DFT results

r2SCAN+rVV10 gives Rb3MnSc3S8 (R-3m) a magnitude of the Mn quadrupole coupling constant of 2.23 MHz, a highest-frequency Mn NQR line of 0.670 MHz, an electric field gradient (EFG) Vzz at scandium nuclei of 1.38 ×10²¹ V/m², a quadrupole asymmetry parameter for scandium of 0.01, a magnitude of the Sc quadrupole coupling constant of 7.33 MHz and a highest-frequency Sc NQR line of 1.57 MHz.
r2SCAN meta-GGA predicts that trigonal MgLa₂S₃ (P-3m1) has a reflectivity at 450 nm of 16 %, a reflectivity at 550 nm of 26 %, a reflectivity at 633 nm of 46 % and a reflectivity at 650 nm of 49 %.
r2SCAN+U predicts that monoclinic V₄FeCuO₁₂ (C2) has a ∂Eg/∂p of -6.6 meV/GPa, a calculated band gap volume deformation potential of 0.45 eV, a calculated derivative of the smallest direct gap with respect to ln V of 0.45 eV, a normalized volume derivative of the magnetic moment, (V/M)(dM/dV) of 0.03 and a bulk modulus of 67.6 GPa.
r2SCAN meta-GGA gives Sr3Cu4Ge4 (Immm) a mean net atomic charge of Sr from Bader analysis of 1.38 e, a mean net atomic charge of Cu from Bader analysis of -0.29 e and a mean net atomic charge of Ge from Bader analysis of -0.74 e.
r2SCAN meta-GGA predicts that hexagonal Nb₃C₂P (P6₃/mmc) has a color coordinate L* of 82, an a* of -1, a b* of 2 and a CIELAB chroma C* of 3.
r2SCAN meta-GGA predicts that LaAu4Al8Ge (I4/mmm) has an imaginary part of the interband dielectric function at 3 eV of 17 and an imaginary part of the interband dielectric function at 5 eV of 7.3.
r2SCAN meta-GGA predicts that MgNi6Al5 (Immm) has a wavelength of the reflectance dip of 590 nm and a dip reflectivity R_dip of 37 %.
Measurements on Ni3(PO4)2 (P21/c) find a volume of 10.65 Å³/atom (diffraction). r2SCAN+U predicts that orthorhombic trinickel bis(orthophosphate) (Ni₃(PO₄)₂) (Cmce) has an average volume per atom of 10 Å3/atom.